Computed values

[PET-OMat-S (machine-learned potential)] As₂CuYb [P4/nmm], (100) surface plane, film thickness 3.9 Å: surface formation energy = 0.9 J/m²
[DFT (r2SCAN)] HfN₂Nb [P6̄m2], C_{N} (next to 3 Hf and 3 Nb), 1 in every 24 substituted: substitution energy = 1.3 eV
[r²SCAN+D3(BJ)-ATM] Ti2AlC [R-3m], neutral Ti vacancy, 28-atom cell: density of states N(E) averaged over approximately EF ± 0.4 eV = 0.476 states/eV per atom
[v2-sregTM] Pd₃Te₄ [R3̄m], (101̄1) surface plane, film thickness 3.5 Å: density of states N(E) averaged over approximately EF ± 0.2 eV = 0.344 states/eV per atom
[DFT (r2SCAN)] Nb₅Ta₂ [I4/mmm], (110) surface plane, film thickness 11.6 Å: mean NN distance = 2.782 Å, distance between the top and bottom atomic planes of the slab = 9.213 Å, shortest interatomic distance = 2.751 Å
[hybrid DFT (HSE06)] Cu₂S₂SiTe₂Zn [Fmm2], As_{Te}, 1 in every 8 substituted: substitution energy = 0.6 eV
[hybrid DFT (HSE06)] Ba₃SSeTe [P2/m]: calculated Eg = 2.6 eV
[DFT (PBEsol)] Ba₂NiO₆U [Fm3̄m]: lattice parameter a = 8.251 Å; vs experiment: a = 8.336 Å (experimental value quoted from Galasso)
[DFT (PBEsol)] Pd12CuIn3 [P4/mmm], Cd substituting for Pd (site 1 of 5), 1 in 24: density of states N(E) averaged over approximately EF ± 0.4 eV = 0.736 states/eV per atom
[mBEEF] CoNi₂Sr [R3̄m], (112̄0) surface plane, film thickness 8.0 Å: E_vac − EF = 3.4 eV
[DFT (PBEsol)] CrNi₆Pt [Fmmm]: density of states N(E) averaged over approximately EF ± 0.4 eV = 1.545 states/eV per atom, spin polarization around the Fermi energy = 26.69 %, largest atomic spin magnetic moment = 1.415 Bohr magnetons
[r²SCAN+SOC] Ca2MgPd4Sb3 [P-4m2], Cd substituting for Ca, 1 in 8: density of states N(E) averaged over approximately EF ± 0.4 eV = 0.463 states/eV per atom
[rMS-RPBEl] Pt₄Rh₄Ru [I4/mmm] (remark: doubtful: it includes the strain energy of another functional's geometry): heat of formation = 0.0 eV/atom
[hybrid DFT (HSE06)] Ta2V3Sn [P63/mmc], neutral Ta-on-Sn antisite, 36-atom cell: density of states N(E) averaged over approximately EF ± 0.4 eV = 0.757 states/eV per atom
[optB88-vdW] AuBi₂Sb [R3̄m], neutral V_{Bi}, calculated in a cell of 28 atoms: density of states N(E) averaged over approximately EF ± 0.4 eV = 0.484 states/eV per atom
[rev-vdW-DF2] CDW phase of 1T-Se₂Ti: calculated Eg = 0.0 eV; vs experiment: Se2Ti (P-3c1): band gap 0.15 eV (film, 1 layer, 10 K, ARPES)
[DFT (r2SCAN)] orthorhombic CaGeO₃ perovskite, K_{Ca}, K doping level: 12.5%: calculated largest spacing between adjacent energy levels near the Fermi level = 2.512 eV, calculated gap between the highest occupied and lowest unoccupied levels = 0.000 eV
[WC] Al₂O₆PbZr [P3̄m1], (112̄0) surface plane, film thickness 3.4 Å (remark: doubtful: it includes the strain energy of another functional's geometry): surface formation energy = 0.6 J/m²
[DFT (PBEsol)] Fe5Si [P-3m1]: largest atomic spin magnetic moment = 2.374 Bohr magnetons
[PET-MAD-S 1.6+D3(BJ) (machine-learned potential)] Be₃Cd₂Se₃Te₃Zn [P31m]: average volume per atom = 24 Å^3/atom
[BLYP] AgBaIn₆ [P4/mmm], Pd_{Ag}, 1 in every 4 substituted (remark: doubtful: it includes the strain energy of another functional's geometry): substitution energy = -0.9 eV
[DFT-LDA] Nb2O5 [P-1], Ru substituting for Nb, 1 in 8 (remark: doubtful: it includes the strain energy of another functional's geometry): substitution energy = 7.4 eV
[DFT (r2SCAN)] CoCu2Al2 [I4/mmm]: total magnetic moment per atom = 0.4 μ_B/atom
[DFT (r2SCAN)] FeSi2 [P4/mmm]: lattice parameter a = 2.680 Å, c = 5.107 Å; vs experiment: a = 2.69, c = 5.08 Å (ferdisilicite, tetragonal)